DFT-PBE run on scandium oxide (Sc2O3) (space group R3m, #160) finished: cell volume per atom = 12.6 A^3/atom [measured: Sc2O3 (Ia-3): volume = 11.80 Å³/atom (diffraction)]